Computed values

1. tetragonal La2MgNi2 in P4/mbm: r²SCAN cell volume per atom 22.7 Å3/atom
2. ScNiAl2 in Cmcm: r²SCAN cell volume per atom 15.8 Å3/atom
3. Ta2Si in I4/mcm: r²SCAN cell volume per atom 16.0 Å3/atom
4. Rh2B in I4/mcm: GGA-PBE cell volume per atom 11.3 Å3/atom
5. monoclinic Na2MoO4 (disodium molybdate) in C2/m: r²SCAN cell volume per atom 14.3 Å3/atom; vs experimental value: Na2MoO4 (Fd-3m): volume 13.50 Å³/atom (298 K, diffraction)
6. tetragonal Gd3Y2Pt2In in I-42m: r²SCAN cell volume per atom 26.4 Å3/atom
7. tetragonal Pb2LaF7 in I4/mmm: r2SCAN+rVV10 cell volume per atom 14.9 Å3/atom
8. monoclinic Cs4Zr6SbTe11 in Pm: r²SCAN cell volume per atom 37.4 Å3/atom